Si at the C position (Si_C) in hexagonal CN₂O₂Y₂ [P6₃/mmc] (1 of 6 replaced) was studied in PBE0, where its calculated largest E_g near the Fermi energy equals 4.028 eV and its calculated electronic gap between occupied and empty levels equals 4.028 eV. Within DFT-PBEsol, a neutral C vacancy (next to 6 W) in NbWAlC [P-3m1] (32-atom cell) is found to have a mean density of states in a window of roughly ±0.4 eV centred on E_F of 0.365 states/eV per atom. tetragonal zinc tantalate (ZnTa₂O₆) [P4₂/mnm] was studied in DFT-PBEsol, where its compression modulus equals 200 GPa. hexagonal N₂PSnZr₄ [P6̄m2] was studied in DFT-r2SCAN, where its ΔH_f equals -1.4 eV atom⁻¹. Within DFT-PBEsol, Au at the Ge position (Au_Ge) in kesterite copper zinc germanium sulfide (1 of 5 replaced) is found to have a calculated largest E_g near the Fermi energy of 0.346 eV and a calculated electronic gap between occupied and empty levels of 0.000 eV. Measurements on undoped Cu2ZnGeS4 (I-4) find a band gap of 2.11 eV (10 K, optical transmission). a (010)-oriented orthorhombic Al₂InN₅Sc₂ surface [Imm2] (6.6 Å thick film) was studied in DFT-PBEsol, where its electron affinity (EA) equals 2.7 eV. A neutral vacant Sr site (Va_Sr) in triclinic AsBiO₅Sr [P1̄] (simulation box of 32 atoms) was studied in DFT-PBEsol, where its total spin moment per cell equals 0.000 μB and its maximum site-projected spin moment equals 0.140 μB. Within DFT-r2SCAN, rhombohedral zinc hexafluorotitanate (ZnTiF₆) [R3̄] is found to have a calculated direct band gap of 4.648 eV. Within DFT-PBEsol, monoclinic As₂Ga₃InSb₂ [Cm] is found to have an average volume per atom of 27 Å³/atom. Within DFT-r2SCAN, orthorhombic B₄Zr₃ [Immm] is found to have a mean density of states in a window of roughly ±0.2 eV centred on E_F of 0.438 states/eV per atom. Within r2SCAN+SOC, Sb at the Sn position (Sb_Sn) in hexagonal AgScSn [P6₃mc] (1 of 12 replaced) is found to have a substitution energy E_sub of 0.0 eV. a (111)-oriented cubic GaMg₃ surface [Pm3̄m] (5.0 Å thick film) was studied in r2SCAN+SOC (remark: doubtful), where its mean density of states in a window of roughly ±0.2 eV centred on E_F equals 0.378 states/eV per atom. tetragonal NbW₈ [I4/mmm] was studied in DFT-PBEsol, where its mean density of states in a window of roughly ±0.2 eV centred on E_F equals 0.425 states/eV per atom, its Hill shear modulus equals 147.1 GPa, its E_VRH equals 380.5 GPa, its elastic constant C11 equals 526.4 GPa, its elastic constant C12 equals 198.2 GPa and its elastic constant C13 equals 194.9 GPa. A neutral vacant Zn site (Va_Zn) (site 2 of 2) in trigonal Hg₂SeTe₃Zn₂ [P3m1] (32-atom supercell, referenced to the pure elements) was studied in PET-OMat-S+D3(BJ) (machine-learned potential), where its E_f equals 1.8 eV. Sb substituting for V (12-fold site) in V5Se4 [I4/m] (1 in 15) was studied in BEEF-vdW, where its mean density of states in a window of roughly ±0.4 eV centred on E_F equals 0.795 states/eV per atom. Within DFT-HSE06, a (001) surface slab of CaH₄Pt (thickness t ≈ 10 Å (ordered-cell indices), F substitution at the outermost H sites) is found to have an ionisation energy of 5.4 eV.